NbVSi (P3m1) | PBE | formation enthalpy 0.04 eV per atom
Al2 Co1 Ru1 (P4/mmm, No. 123) | PBEsol | DOS within ~0.2 eV of EF 0.569 states/eV per atom | average Fermi velocity 3.838 10⁵ m/s | GH 117.4 GPa | Hill-averaged Young's modulus 295.4 GPa | elastic tensor component C11 321.0 GPa | elastic tensor component C12 135.8 GPa
ordered Hf0.5Ti0.5Si (P4/mmm, No. 123) | r2SCAN | basal-plane resistivity scaling figure of merit (ρ0λ) 41.92 10⁻¹⁶ Ω m² | ρλ along the c-axis 43.15 10⁻¹⁶ Ω m²
Cu3Au-type InPt3 | PBEsol | atomic volume 15.9 Å³/atom [measured: volume = 15.86 Å³/atom (diffraction)]